Al2Ni2PtRu (P4mm, No. 99), neutral aluminum on the nickel site (AlNi) (13-fold site), 24-atom cell; v2-sregTM; density of states within about 0.4 eV of the Fermi energy 0.764 states/eV per atom
PdTiGe (P-62m, No. 189); GGA-PBEsol; density of states within about 0.4 eV of the Fermi energy 0.637 states/eV per atom
Al2ScLa (Fm-3m, No. 225), neutral scandium on the lanthanum site (ScLa), 64-atom cell; r2SCAN-L; density of states within about 0.4 eV of the Fermi energy 0.527 states/eV per atom
Pb3Th5 (P6_3/mcm, No. 193), germanium at the lead position (GePb), 1 in 12; HSE06; density of states within about 0.4 eV of the Fermi energy 0.541 states/eV per atom
Al3Zn4CuLa2 (P-4m2, No. 115); HSE06; density of states within about 0.4 eV of the Fermi energy 0.395 states/eV per atom
Zr2Ru12Si7 (P-6), Hf substituting for Zr (18-fold site), 1 in 4; r²SCAN; density of states within about 0.4 eV of the Fermi energy 0.767 states/eV per atom
Al4CuCo3 (P4/mmm, No. 123), gallium at the aluminum position (GaAl) (13-fold site), 1 in 16; r²SCAN; density of states within about 0.4 eV of the Fermi energy 0.385 states/eV per atom
Nb7C3N4 (P-6m2, No. 187); WC; density of states within about 0.4 eV of the Fermi energy 0.465 states/eV per atom
In4Ir4Ba3 (I-42m, No. 121), neutral iridium-site vacancy (VIr), 33-atom cell; MS0; density of states within about 0.4 eV of the Fermi energy 0.644 states/eV per atom
cubic perovskite SrFeO3 (Pm-3m); r2SCAN+rVV10; density of states within about 0.4 eV of the Fermi energy 0.165 states/eV per atom; spin polarisation in the vicinity of the Fermi level 11.11 %; maximum site-projected spin moment 3.290 μ_B [measured: ordered moment 2.96 μB (for Fe, at 2 K, by neutron diffraction, on a single crystal)]
Zn8Hf3Sc (P3m1, No. 156), neutral zinc-site vacancy (VZn) (site 4 of 4), 36-atom cell; r2SCAN+SOC; density of states within about 0.4 eV of the Fermi energy 0.827 states/eV per atom
NiCaSb2 (P4/nmm, No. 129), neutral antimony-site vacancy (VSb) (4-fold site), 32-atom cell; HSE03; density of states within about 0.4 eV of the Fermi energy 0.431 states/eV per atom